Measurements on Mg0.5Zn0.5O (alloy, P63mc) find a band gap of 4.5 eV (film). According to HSE06 hybrid DFT, a P substitutional on O (P<sub>O</sub>) (next to 3 Mg and 1 Zn) in ordered Mg<sub>0.5</sub>Zn<sub>0.5</sub>O in Pmc2<sub>1</sub>, #26 (on 1 of 16 sublattice sites) has a calculated widest DOS gap near the Fermi level E<sub>F</sub> of 1.115 eV, a calculated energy separation between the highest filled and lowest empty states of 1.115 eV, a net magnetic moment of the simulation cell (spin only) of 1 μ_B and a largest local spin magnetic moment μ<sub>spin</sub> of 0.412 μ_B.

As measured, undoped GaS (beta polytype, hexagonal, P63/mmc) has a band gap of 2.59 eV (77 K). According to HSE06+D3(BJ), I substituting for S in beta-GaS in P63/mmc (1 in 16) has a calculated widest DOS gap near the Fermi level E<sub>F</sub> of 1.512 eV and a calculated energy separation between the highest filled and lowest empty states of 0.000 eV.